Computed values

| Formula | Symmetry | Case | observed | Functional | Remark | Result |
|---|---|---|---|---|---|---|
| InScSe₂ | R3̄m, no. 166 | neutral missing Se atom, 28-atom host supercell | - | r2SCAN | - | calculated largest energy gap near the Fermi level 0.539 eV; calculated highest occupied to lowest unoccupied eigenvalue gap 0.539 eV |
| Sc2IrBiO8 | Cmmm | neutral O vacancy (next to 1 Bi, 1 Ir and 1 Sc), 24-atom cell | - | HSE06 | not the ground state; doubtful | calculated largest energy gap near the Fermi level 1.470 eV |
| Bi₂CaO₆Zr | R3, no. 146 | neutral missing O atom (4-fold site), 30-atom host supercell | - | HSE06 | - | calculated largest energy gap near the Fermi level 2.001 eV; calculated highest occupied to lowest unoccupied eigenvalue gap 2.001 eV |
| Cd₃MgSTe₃ | R3m, no. 160 | - | - | HSE06 | - | calculated largest energy gap near the Fermi level 1.341 eV; calculated highest occupied to lowest unoccupied eigenvalue gap 1.341 eV |
| Hf₂S₃Se | P3m1, no. 156 | Hf-site Ta (site 4 of 4), 1 in every 12 substituted | - | HSE06+D3(BJ) | - | calculated largest energy gap near the Fermi level 0.653 eV; calculated highest occupied to lowest unoccupied eigenvalue gap 0.000 eV |
| Ga₄InN₅ | Imm2, no. 44 | neutral missing Ga atom (site 2 of 2), 30-atom host supercell | Ga4InN5 (alloy, P63mc): band gap 2.66 eV (film, 45 nm, band-edge photoluminescence peak) | GW (G0W0@r2SCAN) | doubtful | calculated largest energy gap near the Fermi level 0.747 eV |
| CdF₆GaIn | P312, no. 149 | F-site O, 1 in every 18 substituted | - | r2SCAN | - | calculated largest energy gap near the Fermi level 1.278 eV; calculated highest occupied to lowest unoccupied eigenvalue gap 0.786 eV |
| wurtzite OZn | P6₃mc, no. 186 | Zn-site Pd, 1 in every 18 substituted | undoped OZn (P63mc): band gap 3.3 eV (298 K) | HSE06 | doubtful | calculated largest energy gap near the Fermi level 1.016 eV |
| Ag₂O₄SiZn | Pc, no. 7 | Zn-site Cu, 1 in every 4 substituted | - | HSE06 | - | calculated largest energy gap near the Fermi level 2.113 eV; calculated highest occupied to lowest unoccupied eigenvalue gap 2.113 eV; cell spin magnetic moment 1 μB; highest spin moment of any atom 0.767 μB |
| GaInN₅Sc₃ | R3m, no. 160 | - | - | HSE06 | - | calculated largest energy gap near the Fermi level 1.726 eV; calculated highest occupied to lowest unoccupied eigenvalue gap 1.726 eV |
| Al₄GaIn₃N₈ | P3m1, no. 156 | - | - | HSE06 | - | calculated largest energy gap near the Fermi level 1.370 eV; calculated highest occupied to lowest unoccupied eigenvalue gap 1.370 eV |
| AgSSeY | Cmm2, no. 35 | neutral missing Y atom (next to 4 S and 2 Se), 32-atom host supercell | - | TM | - | calculated largest energy gap near the Fermi level 0.773 eV; calculated highest occupied to lowest unoccupied eigenvalue gap 0.000 eV |
| palmierite-type Ba3Nb2O8 | R-3m | Si substituting for O (2-fold site), 1 in 32 | - | HSE06 | - | calculated largest energy gap near the Fermi level 2.054 eV; calculated highest occupied to lowest unoccupied eigenvalue gap 2.054 eV; cell spin magnetic moment 2 μB |
| β-BiKP₂Se₆ | - | neutral missing Se atom (site 6 of 6), 40-atom host supercell | - | HSEsol | - | calculated largest energy gap near the Fermi level 1.926 eV; calculated highest occupied to lowest unoccupied eigenvalue gap 1.926 eV |
| AgAs₅Ba₈ | I4̄, no. 82 | - | - | HSE06 | - | calculated largest energy gap near the Fermi level 1.519 eV; calculated highest occupied to lowest unoccupied eigenvalue gap 1.519 eV |
| scheelite-type BaWO4 | I41/a | Re substituting for W, 1 in 4 | - | r2SCAN | - | calculated largest energy gap near the Fermi level 3.165 eV; calculated highest occupied to lowest unoccupied eigenvalue gap 0.786 eV |